Computed values

Q: What does MACE-MPA-0 (machine-learned potential) give for monoclinic Rb₃Cr₃SeS₅ (#8)?
A: The K0 is 53 GPa.

Q: What does SevenNet-l3i5 (machine-learned potential) give for orthorhombic MgMn₂NAs (#63)?
A: The K0 is 107 GPa.

Task: estimate the PBEsol result for tetragonal Mg₄AuGa (#97).
Answer: K0 58 GPa

Q: What does PET-OMAD-S (machine-learned potential) give for BaYAgSTe2 (Cmcm)?
A: The K0 is 44 GPa.

Task: estimate the HSE06 result for cubic Y₃AlO (#221).
Answer: K0 88 GPa

Task: estimate the HSE06 result for tetragonal Ti₄Fe (#87).
Answer: K0 144 GPa

Q: What does rVV10 give for triclinic KVOBr₃Cl (#1)?
A: The K0 is 18 GPa.

Task: estimate the PBEsol result for tetragonal TaHfW₃ (#107).
Answer: K0 232 GPa

Task: estimate the PET-OMat-S (machine-learned potential) result for Pt3Ni2Cd (P4/mmm).
Answer: K0 184 GPa

Q: What does optPBE-vdW give for Ga2SeTe2 (R-3m)?
A: The K0 is 34 GPa.
In the lab, Ga2SeTe2 (defect zincblende, semi-periodic 2D vacancy structures, F-43m) shows a bulk modulus of 40.5 GPa (powder, 300 K, high-pressure X-ray diffraction in diamond anvil cell).

Task: estimate the SG4 result for tetragonal Pt₄SeS₃ (#121).
Answer: K0 141 GPa

Q: What does HSE06 give for tetragonal Zr₂TiRh (#123)?
A: The K0 is 135 GPa.